Q: What does r2SCAN meta-GGA give for Ta4PtC3 [P63/mmc]?
A: The volume is 12.7 Å³/atom.

Task: estimate the HSE06 hybrid DFT result for ordered In0.8Al0.2As [I-4, no. 82].
Answer: calculated energy gap 0.83 eV

Q: What does r2SCAN+U give for ZnMnTeO6 [P312, no. 149]?
A: The E_form is -1.53 eV/atom.

Q: What does r2SCAN meta-GGA give for ZrSi2O6 [P-31m, no. 162]?
A: The volume is 9.4 Å³/atom.

Q: What does r2SCAN+rVV10 give for ordered Ba2Ge0.5Si0.5As4 [I-4, no. 82]?
A: The B_0 is 46 GPa.

Q: What does r2SCAN+rVV10 give for Ba3AgS2 [Cmcm, no. 63]?
A: The crystal density is 4.80 g cm⁻³, the energy relative to competing phases is 32 meV atom⁻¹, the atomisation energy per atom is 4.35 eV/atom and the DOS at the Fermi level is 0.49 per eV per atom.

Q: What does HSEsol give for MgSO4 [I-4]?
A: The volume is 17.5 Å³/atom.
Measurements on MgSO4 (Pnma) find a volume of 11.35 Å³/atom (293 K, diffraction).

Q: What does r2SCAN+U give for Ca2Fe2O5 [Pbam]?
A: The B_0 is 129 GPa.